HSE predicts that RaY2Mn2O7 in I4/mmm has a largest absolute integrated magnetization in any Mn atomic sphere of 3.49 μB.
HSE gives Sr2NiAsO6 in Fm-3m a largest absolute integrated magnetization in any Ni atomic sphere of 1.83 μB and a largest absolute integrated magnetization in any O atomic sphere of 0.25 μB.
HSE predicts that Ag(HF2)2 in Fddd has a largest absolute integrated magnetization in any Ag atomic sphere of 0.64 μB.
HSE gives Sr8Rh3TiO16 in I-42m a largest absolute integrated magnetization in any Rh atomic sphere of 0.56 μB and a largest absolute integrated magnetization in any O atomic sphere of 0.11 μB.
HSE gives FeNbF6 in P-1 a largest absolute integrated magnetization in any Fe atomic sphere of 3.46 μB and a largest absolute integrated magnetization in any Nb atomic sphere of 0.48 μB.
Experiment gives La2NiTiO6 (P21/c) an ordered moment of 2.05 μB (for Ni, 1.5 K, neutron powder diffraction). HSE gives La2NiTiO6 in P2_1/c a largest absolute integrated magnetization in any Ni atomic sphere of 1.71 μB.
HSE gives ZnMn2GaO6 in P1 a largest absolute integrated magnetization in any Mn atomic sphere of 3.32 μB.
HSE predicts that Li2PbCuF8 in Cmmm has a largest absolute integrated magnetization in any Cu atomic sphere of 0.81 μB.